DFT results

Q: What does DFT-PBEsol give for IrGaS (Pmn21)?
A: The min. optical phonon freq. at Γ (imag. as negative) is 93.70 1/cm.

Task: estimate the DFT-PBEsol result for CuZnGa (P-62m, No. 189).
Answer: elastic tensor component C33 127.2 GPa, elastic tensor component C44 8.28 GPa and Voigt-Reuss-Hill Poisson ratio ν_VRH 0.390

Task: estimate the DFT-PBEsol result for In7P4Sb3 (R3m).
Answer: shear modulus (VRH average) 25.20 GPa, Young's modulus E in the Hill approximation 65.28 GPa, elastic tensor component C11 91.32 GPa, elastic tensor component C12 35.38 GPa, elastic tensor component C13 31.12 GPa and elastic tensor component C33 100.5 GPa

Q: What does MS-B86bl give for MoNi (P4/mmm)?
A: The V/N is 12.9 Å^3/atom.

Task: estimate the DFT (r2SCAN) result for Cu2Ag (Cmcm, No. 63).
Answer: λep 0.201 and mean free path of electrons at 300 K 27.82 nm

Q: What does DFT-PBEsol give for Mg3PtPd2 (P4/mmm, No. 123)?
A: The elastic tensor component C44 is 76.74 GPa, the ħω_p (directional average) is 6.781 eV, the Drude plasma frequency for light polarized in the basal plane is 6.197 eV, the ωp ∥ c is 7.820 eV, the orientation-averaged ρλ product is 12.15 10⁻¹⁶ Ω m² and the bulk resistivity × MFP, basal plane is 14.21 10⁻¹⁶ Ω m².

Task: estimate the vdW-DF3-opt1 result for Sb2Se2Te (R-3m, No. 166) (-3% uniaxial strain along [11-20]).
Answer: strain energy per atom 4.975 meV atom⁻¹ and uniaxial stress (tension positive) -1.886 GPa

Task: estimate the rSCAN result for Al (I4/mmm, No. 139).
Answer: calculated Eg 0.00 eV
Measurements on Al (Fm-3m) find a band gap of 0 eV (a metal, no gap).

Q: What does hybrid DFT (HSE06) give for In2Ga4PAs5 (Pmm2, No. 25)?
A: The a is 4.087 Å, the cell parameter along the b axis is 12.26 Å, the c-axis length is 5.802 Å, the D_calc is 5.223 g/cc, the mean nearest-neighbour (NN) spacing is 2.458 Å and the minimum distance from Ga to its nearest neighbors is 2.376 Å.

Task: estimate the hybrid DFT (HSE06) result for Pd2B (Pnnm, No. 58) (-1% uniaxial strain along [001]) (remark: without LO-TO splitting).
Answer: top zone-centre optical mode 578 1/cm

Task: estimate the rev-vdW-DF2 result for ZnCd2Al3Bi3Te3 (Cm, No. 8) (remark: doubtful: it includes the strain energy of another functional's geometry).
Answer: ΔE_mix vs. R3m CdAlBiTe and R3m ZnAlBiTe -1.122 meV atom⁻¹

Q: What does DFT (r2SCAN) give for In3NPAs (P3m1, No. 156) (at 1 GPa)?
A: The V/N is 22.7 Å^3/atom.

Q: What does DFT-PBEsol give for Zr6Ni2ON (C2/m, No. 12)?
A: The formation energy per atom is -1.22 eV/atom.

Q: What does DFT (LDA) give for In2GaAl2Sb5 (R3m, No. 160)?
A: The formation energy per atom is -0.14 eV/atom.

Task: estimate the DFT (LDA) result for LiHfPtTl (F-43m, No. 216).
Answer: directional harmonic mean hole mass ⟨1/mh*⟩⁻¹ 0.504 m_e

Q: What does MACE-MPA-0 (machine-learned potential) give for L12 AuNi3?
A: The min. optical phonon freq. at Γ (imag. as negative) is 121.8 1/cm.

Task: estimate the DFT (r2SCAN) result for Nb4Ni (Fmmm) (at 4 GPa).
Answer: V/N 16.1 Å^3/atom

Q: What does LDA (VWN) give for AuSb2 (Pnnm)?
A: The density of states within about 0.2 eV of the Fermi energy is 0.483 states/eV per atom.

Task: estimate the WC result for TaPt2 (Cmcm, No. 63).
Answer: formation energy per atom -0.76 eV/atom

Q: What does MS2 give for wurtzite MgTe (P63mc, No. 186)?
A: The V/N is 33.7 Å^3/atom.
Experiment gives it a volume of 32.42 Å³/atom (diffraction).

Q: What does PET-OMat-S+D3(BJ) (machine-learned potential) give for MgCd2Zn5O8 (P3m1, No. 156)?
A: The elastic tensor component C44 is 29.43 GPa, the Voigt-Reuss-Hill Poisson ratio ν_VRH is 0.369, the polycrystalline longitudinal sound velocity is 5.442 km s⁻¹, the vt (polycrystal) is 2.480 km s⁻¹ and the elastic Debye temperature θD is 352.8 K.

Q: What does r²SCAN+D3(BJ) give for CaGeO3 perovskite (Pnma, No. 62) (-2.25% biaxial strain in the (100) plane) (remark: without LO-TO splitting)?
A: The top zone-centre optical mode is 841 1/cm.

Q: What does DFT-PBEsol give for Ca3SnTe4 (Pm-3m, No. 221)?
A: The calculated Eg is 0.37 eV.

Q: What does hybrid DFT (HSE06) give for Cs4BaSr3Bi4 (I-42m)?
A: The V/N is 52.0 Å^3/atom.